ZrSc₃InGa (P3m1); PBEsol; theoretical band gap: 0.0 eV
GaAlN2 (Pmn21), (100) surface, 9.5 Å film; HSE06@PBE; theoretical band gap: 3.6 eV
AlInGa2O6 (R3); mBJ; theoretical band gap: 4.3 eV
CaPbTi2O6 (Pmm2); HSE06; theoretical band gap: 3.9 eV
Mg₄ZnS₅ (C2/m), (100) face, 15.9 Å thick layer; vdW-DF-cx; theoretical band gap: 1.3 eV
β-SrSi2 (I41/amd), (110) surface, 6.3 Å film; PBE+D4; theoretical band gap: 0.0 eV [experiment: bulk SrSi2 (SrSi2 type, P4332): band gap 0.04 eV (thermal gap from carrier density at 180-300 K, Hall carrier density)]
Al₃GaP₄ (P4̄3m); GW (G0W0 from PBE); theoretical band gap: 2.2 eV
ε-Ti2N (P42/mnm), (100) surface, 9.8 Å film; PBE; theoretical band gap: 0.0 eV
CsI (caesium iodide), (110) film, ~11 Å thick, outermost Cs replaced by Tl; LDA; theoretical band gap: 2.6 eV
GaAl2P3 (P3m1), (11-20) surface, 5.8 Å film; revPBE; theoretical band gap: 0.4 eV
GaAl₂Sb₃ (P3m1); PBE; theoretical band gap: 0.4 eV
PbBr2 (P42/mnm); PBEsol; theoretical band gap: 2.3 eV [experiment: PbBr2 (Pnma): optical gap 3.97 eV (8 K, polarized reflectance)]
RbYS2 (R-3m), (11-20) surface, 4.1 Å film; HSE06@PBE; theoretical band gap: 4.0 eV [experiment: RbYS2 (R-3m): band gap 4.04 eV (doped, band edge in photoluminescence excitation)]
CdZnTe₂ (R3m), (112̄0) face, 4.5 Å thick layer; PBE0@PBE; theoretical band gap: 3.5 eV
IrTe₂ (iridium ditelluride) (C2/m), (010) face, 6.0 Å thick layer; PBEsol; theoretical band gap: 0.0 eV [experiment: bulk IrTe2 (C2/m): band gap 0 eV (a metal, no gap)]
full-Heusler NbFe₂Al (Fm3̄m), (110) face, 4.2 Å thick layer; PBE (remark: doubtful); theoretical band gap: 0.0 eV
GaInAsBi (P3m1); HSE03; theoretical band gap: 0.0 eV
WCrSi4 (Cmmm), (100) surface, 8.9 Å film; PBE (remark: doubtful); theoretical band gap: 0.0 eV
InGaS₂ (R3m), sheet, 4 layers thick; HSE06@PBE; theoretical band gap: 1.7 eV
ε-elemental iron, (0001) face, 9.6 Å thick layer; rSCAN (remark: doubtful); theoretical band gap: 0.0 eV [experiment: bulk Fe (Im-3m): band gap 0 eV (a metal, no gap)]
cubic thallium monoiodide, (110) face, 8.9 Å thick layer; LDA; theoretical band gap: 1.4 eV [experiment: bulk TlI (Cmcm): band gap 2.87 eV (single crystal, 2 K, polarised reflectance)]
Hf2TeSe3 (P3m1); LDA; theoretical band gap: 0.0 eV
Sc₂BiSbSe₄Te₂ (Cm), sheet, 1-layer; vdW-DF-cx; theoretical band gap: 1.3 eV
InGaSSe (R3m), sheet, 2 layers; PBE+D3(BJ); theoretical band gap: 1.3 eV